Calculated properties

When CaIr2O6 (space group Pnma) is calculated with r2SCAN, the size of the Ir NMR quadrupolar coupling C<sub>Q</sub> is 258 MHz and the highest pure quadrupole resonance frequency of iridium is 132 MHz. We ran r²SCAN with HSE06 band edges on a tin-for-bismuth substitution in Bi<sub>10</sub>Mo<sub>3</sub>O<sub>24</sub> (space group C2) (4c position, (x, y, z) = (0.24, 0.48, 0.81), growth chemical potentials minimizing the defect's E<sub>form</sub>) and found that its defect formation energy ΔH<sub>D</sub>,q (q = +1, E<sub>F</sub> = E<sub>V</sub>) is -0.81 eV. When Au-197 Mossbauer data on AuSnGeAs (space group R3m) is calculated with r²SCAN+rVV10, the quadrupole splitting ΔE<sub>Q</sub> of Au is -3.33 mm/s, the electric field gradient V<sub>zz</sub> at Au is -31.4 ×10²¹ V/m² and the Au quadrupolar asymmetry parameter η<sub>Q</sub> is 0.00. We ran r2SCAN on CaIr<sub>2</sub>Al<sub>9</sub> (space group I4<sub>1</sub>/amd) and found that its size of the Ir NMR quadrupolar coupling C<sub>Q</sub> is 247 MHz and its highest pure quadrupole resonance frequency of iridium is 132 MHz. We ran r²SCAN with HSE06 band edges on a vacancy on the scandium sublattice in Ca<sub>2</sub>ScSbO<sub>6</sub> (space group P2<sub>1</sub>/c) (remark: further charges may be stable) and found that its ε(3+/1+) − E<sub>v</sub> is 0.95 eV. When CeAuAl<sub>3</sub> (space group I4mm) is calculated with r2SCAN, the electric field gradient V<sub>zz</sub> at Au is -1.18 ×10²¹ V/m², the Au quadrupolar asymmetry parameter η<sub>Q</sub> is 0.13, the size of the Au NMR quadrupolar coupling C<sub>Q</sub> is 15.5 MHz and the highest pure quadrupole resonance frequency of gold is 7.79 MHz. We ran r²SCAN+rVV10 on P42/mnm TiO2(110) on Fd-3m Si(111) and found that its work per unit area to separate the interface into two free surfaces is 1.61 J/m² and its interfacial dipole is 0.05 eV. When TaO<sub>2</sub> (space group I4<sub>1</sub>/a) is calculated with r²SCAN with spin–orbit coupling (remark: The undoped crystal's own electrons and holes change the coefficient by 10 μV/K or more up to 10¹⁹ per cm³ at 600 K and up to 10²⁰ at 900 K, and the second set's often at heavier doping and lower temperature too. Those values, of which some even have their sign reversed, hang on the gap, and on giving electrons and holes the same relaxation time. r2SCAN usually makes a gap too narrow. HSE06 gives these bands a gap of 1.32 eV; The holes are so heavy that they may hop rather than move in bands, which the calculation assumes), the intrinsic Seebeck coefficient at 300 K is -433 μV K⁻¹. We ran r2SCAN on CaYZnIn (space group P4mm) and found that its electric field gradient V<sub>zz</sub> at Y is 3.04 ×10²¹ V/m² and its Y quadrupolar asymmetry parameter η<sub>Q</sub> is 0.00. When Ir-193 Mossbauer data on Sr<sub>2</sub>Ir<sub>2</sub>In (space group Immm) is calculated with r2SCAN, the quadrupole splitting ΔE<sub>Q</sub> of Ir is -2.37 mm/s, the electric field gradient V<sub>zz</sub> at Ir is -14.3 ×10²¹ V/m² and the Ir quadrupolar asymmetry parameter η<sub>Q</sub> is 0.67. When VBi (space group Pmma) is calculated with r2SCAN, the Curie point temperature is 404 K. We ran r2SCAN on AgRu<sub>2</sub>(P<sub>2</sub>O<sub>7</sub>)<sub>2</sub> (space group P-1) (300 K) and found that its κ<sub>L</sub> along a is 2.3 W m-1 K-1 and its lattice thermal conductivity along the b axis is 1.7 W m-1 K-1. We ran r2SCAN on TiV<sub>6</sub>Mo<sub>2</sub> (space group C2/m) and found that its elastic anisotropy index Aᵁ is 1.2. When an aluminum-for-titanium substitution in TiSn<sub>2</sub>O<sub>4</sub> (space group P4<sub>2</sub>/mbc) (optimal growth conditions for forming the defect) is calculated with r²SCAN with HSE06 band edges (remark: further charges may be stable), the defect formation energy at mid-gap is 0.51 eV. We ran r²SCAN+U on Ni<sub>3</sub>Mn<sub>2</sub>V(PO<sub>4</sub>)<sub>6</sub> (space group P1) and found that its number of electrons in occupied 3d states per Ni atom is 8.1, its occupied Ni 3d band centre relative to the VBM is -2.52 eV, its number of electrons in occupied 3d states per Mn atom is 4.9, its occupied Mn 3d band centre relative to the VBM is -3.94 eV, its number of electrons in occupied 3d states per V atom is 2.9 and its occupied V 3d band centre relative to the VBM is -4.84 eV. When Zr6FeSi2 (space group P-62m) is calculated with r²SCAN with spin–orbit coupling, the magnetocrystalline anisotropy coefficient is 0.066 MJ/m³ and the MAE is 0.072 meV per magnetic atom. We ran r2SCAN on calcite CaCO<sub>3</sub> (300 K) and found that its median mean free path of heat-carrying phonons is 5.3 nm, its median v<sub>g</sub> (heat carriers) is 3.2 km s⁻¹ and its median lifetime of the phonons responsible for heat conduction is 1.8 ps. We ran r²SCAN with spin–orbit coupling on Mn<sub>2</sub>Fe<sub>2</sub>NiIrGa<sub>2</sub> (space group P-4m2) and found that its orbital magnetic moment of manganese with spins along the b axis is 0.031 Bohr magnetons, its Mn orbital moment for magnetization along the a axis is 0.033 Bohr magnetons and its Ir orbital moment for magnetization along the a axis is -0.012 Bohr magnetons. We ran r2SCAN on La<sub>3</sub>Ga<sub>5</sub>O<sub>12</sub> (space group Ia-3d) (300 K) and found that its frequency ω at which the normalized cumulative κ<sub>L</sub> reaches 50% is 44 cm^-1 and its frequency ω at which the normalized cumulative κ<sub>L</sub> reaches 90% is 94 cm^-1. When interstitial V in BiVO4 (space group Pbcn) (in the growth that favours it most) is calculated with r²SCAN with HSE06 band edges (remark: further charges may be stable), the defect formation energy ΔH<sub>D</sub>,q (q = +1, E<sub>F</sub> = E<sub>V</sub>) is -0.78 eV. When an iron-for-magnesium substitution in Mg<sub>2</sub>InPN<sub>4</sub> (space group Pmn2<sub>1</sub>) (at the chemical potentials of the host's decomposition phases) is calculated with r²SCAN with HSE06 band edges, the defect formation energy at mid-gap is -0.20 eV. When honeycomb Li<sub>2</sub>IrO<sub>3</sub> is calculated with HSEsol, the Ir spin moment is 0.57 Bohr magnetons. Experimentally, it has an ordered moment of 0.4 μB (for Ir, 5.9 K, neutron powder diffraction). We ran r2SCAN on Ca<sub>2</sub>AuGa (space group Amm2) and found that its electric field gradient V<sub>zz</sub> at Au is -28.4 ×10²¹ V/m², its Au quadrupolar asymmetry parameter η<sub>Q</sub> is 0.87, its size of the Au NMR quadrupolar coupling C<sub>Q</sub> is 376 MHz and its highest pure quadrupole resonance frequency of gold is 211 MHz. When a neutral Si vacancy in LaNi2Si (space group R-3m) (Si-rich) is calculated with r2SCAN, the unrelaxed formation energy E<sub>f</sub> is 3.72 eV. When holes in RuSbAs (space group Pmn21) is calculated with HSE06 with spin–orbit coupling, the absolute Seebeck coefficient S(T = 900 K) at doping level N = 1e+18 cm⁻³ is 232 μV K⁻¹, the absolute Seebeck coefficient S(T = 900 K) at doping level N = 1e+19 cm⁻³ is 516 μV K⁻¹, the absolute Seebeck coefficient S(T = 900 K) at doping level N = 1e+20 cm⁻³ is 361 μV K⁻¹ and the absolute Seebeck coefficient S(T = 900 K) at doping level N = 1e+21 cm⁻³ is 182 μV K⁻¹. We ran r²SCAN+rVV10 shifted to the HSE06 gap on ordered ZrBr<sub>1.5</sub>Cl<sub>1.5</sub> (space group P-62m) and found that its absorption coefficient at 589 nm from direct transitions is 22 per μm. When Cs<sub>4</sub>Ce<sub>3</sub>YS<sub>8</sub> (space group R-3m) is calculated with r²SCAN+rVV10 shifted to the HSE06 gap, the n(E ⊥ c) at 589 nm is 2.09 and the RI at 589 nm (along c) is 2.02. We ran r²SCAN+rVV10 on HgCd2SeS2 (space group Cmc21) and found that its rms vibrational amplitude of Se in the a direction at 298 K is 0.129 angstrom, its b-axis RMS displacement of Se at 298 K is 0.142 angstrom, its 298 K rms displacement ⟨u_c²⟩^(1/2) of selenium atoms is 0.148 angstrom, its rms vibrational amplitude of S in the a direction at 298 K is 0.133 angstrom, its b-axis RMS displacement of S at 298 K is 0.127 angstrom and its 298 K rms displacement ⟨u_c²⟩^(1/2) of sulfur atoms is 0.127 angstrom. When CuZrTiSe4 (space group Imma) is calculated with r²SCAN with spin–orbit coupling, the orbital magnetic moment of zirconium with spins along c is -0.004 Bohr magnetons and the orbital magnetic moment of titanium with spins along c is -0.014 Bohr magnetons. When Mn<sub>3</sub>Pt<sub>5</sub> (space group Cmmm) is calculated with r²SCAN with spin–orbit coupling, the magnetocrystalline anisotropy coefficient is 0.28 MJ/m³, the MAE is 0.070 meV per magnetic atom, the anisotropy field is 1.7 T, the magnetic hardness parameter κ is 1.42 and the theoretical limit of the magnetic energy product (BH)_max is 35 kJ/m³. We ran r2SCAN on SrPd<sub>3</sub>AgAu (space group P-6m2) and found that its electric field gradient V<sub>zz</sub> at Au is -25.0 ×10²¹ V/m² and its Au quadrupolar asymmetry parameter η<sub>Q</sub> is 0.00. When SrGaAlTe<sub>4</sub> (space group P4/nbm) is calculated with HSE06 with spin–orbit coupling, the 600 K intrinsic carrier concentration is 6.6e+13 per cm³.